With DFT-r2SCAN, we obtain for Pd2CuAg (space group P4/mmm) an average QTAIM charge of Pd of -0.20 e, an average QTAIM charge of Cu of 0.27 e and an average QTAIM charge of Ag of 0.12 e.

With r2SCAN shifted to the HSE06 gap, we obtain for tetragonal cesium sodium mercury fluoride (CsNa2Hg2F7) (space group I4/mmm) a direct absorption edge (α = 1 μm⁻¹) of 4.71 eV, a calculated E_onset − Eg of 1.93 eV, a direct absorption edge (α = 10 μm⁻¹) of 5.13 eV, an α_dir(589 nm) of 0.00 per μm and an ideal solar cell efficiency for a 0.5 μm thick absorber with direct absorption only of 0.0 %.

Calculations on hexagonal Ti-Rh-Sn compound Ti3Rh2Sn3 (space group P-62m) with DFT-r2SCAN yield a spontaneous magnetization of 0.045 T and a spin polarization P at the Fermi energy of 7 %.

With r2SCAN+rVV10, we obtain for triclinic C17H21NO (space group P-1) a Vzz at the O nucleus of -15.3 ×10²¹ V/m², an asymmetry parameter of the electric field gradient at O of 0.21, a magnitude of CQ(O) of 9.50 MHz, a highest NQR transition frequency for O of 2.82 MHz, a Vzz at the N nucleus of -7.76 ×10²¹ V/m² and an asymmetry parameter of the electric field gradient at N of 0.12.

With DFT-r2SCAN, we obtain for HfRhAl (space group P-62m) a D(EF) with spin-orbit interaction of 0.51 per eV per atom and a binding energy per atom relative to free atoms (SOC included) of 5.86 eV per atom.

Calculations on triclinic barium bismuth oxide (Ba3Bi2O6) (space group P-1) with DFT-r2SCAN yield an elastic modulus c45 of 0.2 GPa, an elastic modulus c46 of -0.7 GPa and an elastic modulus c56 of 4.2 GPa.

Calculations on rhombohedral barium palladium bismuth arsenide (Ba2Pd6BiAs) (space group R-3m) with DFT-r2SCAN yield a R(450 nm) of 45 %, a R(550 nm) of 51 %, a R(633 nm) of 50 % and a R(650 nm) of 49 %.

With DFT-HSE06, we obtain for triclinic C12H12Cl2N2O4S (space group P-1) a calculated energy gap of 4.4 eV.

With r2SCAN+U+rVV10, we obtain for monoclinic CrBr2·2H2O (space group C2/m) an enthalpy of formation of -1.1 eV per atom.

With DFT-r2SCAN, we obtain for YScGe (space group I4/mmm) a log-log slope of magnetic moment versus volume of 0.30 and an inverse volume compressibility of 75.9 GPa.

Calculations on Ba4Au3 (space group R-3m) with DFT-r2SCAN yield a mean Ba Bader volume of 31.6 Å^3 and a mean Au Bader volume of 42.6 Å^3.

With r2SCAN with spin–orbit coupling, we obtain for orthorhombic Cr-Co-Ir compound Cr2Co5Ir (space group Amm2) a magnetocrystalline anisotropy K of 1.84 MJ/m³, a magnetic anisotropy ΔE of 0.15 meV per magnetic atom, an anisotropy field of 16 T, a κ (magnetic hardness) of 5.25, a theoretical limit of the magnetic energy product (BH)_max of 17 kJ/m³ and a spin magnetization of 0.29 T.

Calculations on monoclinic Mg-Ni-Ir compound MgNiIr2 (space group Cm) with DFT-r2SCAN yield a Fermi-level density of states of 0.60 per eV per atom.

With DFT-r2SCAN, we obtain for monoclinic Cr-Fe-Co-Ni compound CrFeCoNi (space group Pm) a Cr 3d electron count per atom (filled states) of 5.0, a chromium 3d band centre (filled states only, Fermi level at zero) of -2.63 eV, a Fe 3d electron count per atom (filled states) of 6.7, an iron 3d band centre (filled states only, Fermi level at zero) of -3.07 eV, a Co 3d electron count per atom (filled states) of 7.8 and a cobalt 3d band centre (filled states only, Fermi level at zero) of -2.57 eV.

Calculations on orthorhombic Sr3O6As (space group Cmc2_1) with DFT-r2SCAN yield an average QTAIM charge of Sr of 1.63 e, an average QTAIM charge of As of 2.76 e and an average QTAIM charge of O of -1.27 e.

Calculations on La2MgBi5 (space group Cmmm) with r2SCAN+rVV10 yield an interband ε2 at 3 eV of 14 and an interband ε2 at 5 eV of 6.3.

Calculations on Ba3CaMo2O9 (space group C2) with r2SCAN+U yield a maximum integrated spin magnetization within an atomic sphere of 0.48 μB and a stabilization energy of the best altermagnetic state over the best competing magnetic state of -23 meV per magnetic atom.

Calculations on orthorhombic Ti-Ta-Pt compound Ti2TaPt (space group Ama2) with DFT-r2SCAN yield a D(EF) with spin-orbit interaction of 0.71 per eV per atom and a binding energy per atom relative to free atoms (SOC included) of 6.15 eV per atom.

Calculations on monoclinic Fe-Co-Ga compound FeCo4Ga (space group C2/m) with DFT-r2SCAN yield a net magnetization of 1.6 μ_B/atom.

Calculations on AgCu2F8 (space group P21/c) with DFT-r2SCAN yield a mh at 11° to the (001) plane normal of 9.0 m_e and a hole effective mass along [010] of 11 m_e.

With r2SCAN+rVV10, we obtain for cubic Ga2La6NF (space group Fm-3m) a Ga 4p electron count per atom (filled states) of 2.2, a gallium 4p band centre (filled states only, Fermi level at zero) of -1.37 eV, a N 2p electron count per atom (filled states) of 3.7, a nitrogen 2p band centre (filled states only, Fermi level at zero) of -3.84 eV, a F 2p electron count per atom (filled states) of 5.3 and a fluorine 2p band centre (filled states only, Fermi level at zero) of -9.16 eV.

With DFT-r2SCAN, we obtain for orthorhombic barium silver indium oxide (Ba4AgInO) (space group Cmcm) an Ag local moment of 0.05 μB and an In local moment of -0.07 μB.

With DFT-r2SCAN, we obtain for tetragonal dysprosium sulfide (DyS2) (space group P4/nmm) a volume per atom of 20 Å3/atom.

Calculations on CH3O3PSn (space group P21/c) with r2SCAN+rVV10 yield a volume per atom of 12 Å3/atom. Experimentally, it has a volume of 12.76 Å³/atom (293 K, diffraction).

Calculations on SrIn2Ga2 (space group I4/mmm) with DFT-r2SCAN yield a Fermi-level density of states of 0.20 per eV per atom.

Calculations on InSb2Se (space group R3m) with r2SCAN+rVV10 yield an In 5s electron count per atom (filled states) of 1.3, an indium 5s band centre (filled states only, Fermi level at zero) of -4.99 eV, an In 5p electron count per atom (filled states) of 1.6, a Sb 5s electron count per atom (filled states) of 1.7, an antimony 5s band centre (filled states only, Fermi level at zero) of -9.08 eV and a Sb 5p electron count per atom (filled states) of 3.1.

Calculations on monoclinic rubidium sodium bismuth bromide (Rb2NaBiBr6) (space group P2_1/c) with r2SCAN+rVV10 yield an average QTAIM charge of Rb of 0.86 e, an average QTAIM charge of Na of 0.87 e, an average QTAIM charge of Bi of 1.54 e and an average QTAIM charge of Br of -0.69 e.

Calculations on orthorhombic Mo-Co-Ni compound MoCoNi (space group Imm2) with DFT-r2SCAN yield an enthalpy of formation of 0.1 eV per atom.

Calculations on monoclinic Ca-Cu-Sn compound CaCu2Sn2 (space group C2/m) with DFT-r2SCAN yield a real permittivity ε′ at 633 nm of 4.6 and an imaginary relative permittivity (2nk) at 633 nm of 17.

Calculations on Cs3MnCl5 (space group I4/mcm) with r2SCAN+U+rVV10 yield a first-neighbor distance r(Mn–Cl) of 2.35 Å and a first-neighbor distance r(Cs–Cl) of 3.39 Å.

Calculations on rhombohedral Y-Ir compound Y4Ir3 (space group R-3m) with DFT-r2SCAN yield an average QTAIM charge of Y of 1.60 e and an average QTAIM charge of Ir of -2.14 e.

Calculations on monoclinic Y-Ir-Ga compound Y2IrGa (space group P2_1/m) with DFT-r2SCAN yield a real permittivity ε′ at 633 nm of -3.1 and an imaginary relative permittivity (2nk) at 633 nm of 15.